Calculated properties

Task: estimate the PBE result for a neutral aluminum-on-copper antisite (AlCu) in Al$_7$Cu in R$\bar{3}$m (Al-rich limit, 32-atom supercell).
Answer: formation energy E$_f$ 0.04 eV

Task: estimate the PBE result for the (10-10) surface of wurtzite CdSe in P63mc (15.2 Å film).
Answer: conduction band minimum below the vacuum level 4.68 eV
As measured, CdSe (P63mc) has an electron affinity of 4.95 eV (approximate value).

Q: What does PBEsol give for Al$_2$Ti$_2$CN in Imm2?
A: The a is 4.050 angstrom, the lattice constant b is 4.156 angstrom, the cell length c is 8.687 angstrom, the crystal density is 3.991 g cm⁻³, the mean distance to the closest neighbouring atom is 2.036 angstrom and the minimum interatomic distance is 2.026 angstrom.

Task: estimate the PBEsol result for defect chalcopyrite ZnGa2S4 in I-4.
Answer: calculated largest gap near E$_F$ 2.148 eV and calculated occupied-unoccupied gap 2.148 eV

Task: estimate the CHGNet 0.3.0 (machine-learned potential) result for the (1 1 0) facet of sinoite (disilicon dinitride oxide) (4.7 Å thick).
Answer: surface formation energy 1.56 J/m2

Task: estimate the PBE+D3(BJ) result for SnPbI$_6$ in R3 (remark: without LO-TO splitting).
Answer: highest Γ-point phonon frequency 153 cm-1

Q: What does LAK give for a neutral vacancy on the tantalum sublattice (VTa) (site 1 of 2) in NbTaN$_2$ in Cm (24 atoms/cell)?
A: The mean density of states in a window of roughly ±0.4 eV centred on E$_F$ is 0.181 states/eV per atom.

Q: What does PW91 give for the (0001) facet of hcp copper (6.3 Å thick) (remark: doubtful: it includes the strain energy of another functional's geometry)?
A: The surface formation energy is 1.54 J/m2.
As measured, Cu (Fm-3m) has a mean surface energy of 1.725 J/m² (crystal-vapour).

Task: estimate the PBEsol result for a neutral tungsten vacancy (VW) in WMoCuAl5 in P4/mmm (32-atom cell).
Answer: mean density of states in a window of roughly ±0.4 eV centred on E$_F$ 0.261 states/eV per atom

Task: estimate the HSE06@PBE result for a sheet of δ-GaSe in P63mc (1 layer).
Answer: ionization energy 6.23 eV
As measured, GaSe (P-6m2) has an ionisation energy of 5.4 eV (ultraviolet photoemission in ultrahigh vacuum).

Q: What does r2SCAN give for a thin (311)-oriented layer of gold (approx. thickness 9 Å, Pt instead of the outermost Au)?
A: The vacuum work function is 5.40 eV.

Task: estimate the SevenNet-0 (machine-learned potential) result for a neutral silicon-on-germanium antisite (SiGe) (6-fold site) in SnGe$_4$SiN$_8$ in C2/m (vs. pure elements, 28 atoms/cell).
Answer: formation energy E$_f$ -1.98 eV

Q: What does PBE give for the (10$\bar{1}$0) facet of anti-CdI2-type dititanium oxide (10.3 Å thick)?
A: The surface formation energy is 2.61 J/m2.

Task: estimate the PBE0@PBE result for Ge$_7$Si$_3$ in Imm2.
Answer: calculated bandgap energy 1.55 eV

Task: estimate the PBE result for the (111) surface of AgSn2 in Fm-3m (7.9 Å film).
Answer: vacuum work function 4.04 eV

Q: What does LDA give for a substitutional nitrogen impurity at the carbon site (NC) (next to 1 Hf and 3 Si) in HfSiC$_2$ in R3m (1 of 14 replaced)?
A: The substitution energy is -1.90 eV.